r²SCAN+D3(BJ) gives Cd4Zn4S7Se in #156 a mean electron effective mass of 0.18 electron masses. DFT-PBEsol predicts that PtCoOSe in #160 (+0.8% biaxial strain in the (0001) plane) (remark: doubtful) has a density of states within about 0.2 eV of the Fermi level of 0.410 states/eV per atom. PBE+U gives Eu6Ag23P in #225 a volume of 22.0 Å³ per atom. GW (G0W0@PBE) gives t-zirconia a calculated band gap of 5.56 eV. Experiment gives it a band gap of 5.8 eV (tetragonal). DFT-PBEsol gives In2GaAlO6 in P-6m2 (+0.8% uniaxial strain along [0001]) an energy relative to the unstrained cell of 0.419 meV/atom and a uniaxial stress, positive in tension of 1.702 GPa. DFT-PBEsol gives ordered Hf0.5Ti0.5C in #123 (remark: without LO-TO splitting) a highest zone-center phonon frequency of 655 cm⁻¹. DFT-PBEsol predicts that LiHNb2O6 in #146 (at 6 GPa) has a change in volume of -3.474 %. PET-OMAD-S (machine-learned potential) predicts that A15 tungsten has a volume of 15.9 Å³ per atom. When W (Pm-3n) is measured, the volume is 16.42 Å³/atom (diffraction). hybrid DFT (HSE06) predicts that Pb3VPO8 in #160 has a calculated band gap of 4.36 eV. DFT-PBE gives NaAlTe2 in #140 (-1.5% biaxial strain in the (001) plane) a calculated band gap of 1.17 eV. DFT (r2SCAN) gives cubic tungsten trioxide (-1% uniaxial strain along [110]) an energy relative to the unstrained cell of 1.146 meV/atom and a uniaxial stress, positive in tension of -2.449 GPa. PET-OMat-S (machine-learned potential) gives CoSnSb2 in #160 a volume of 28.8 Å³ per atom.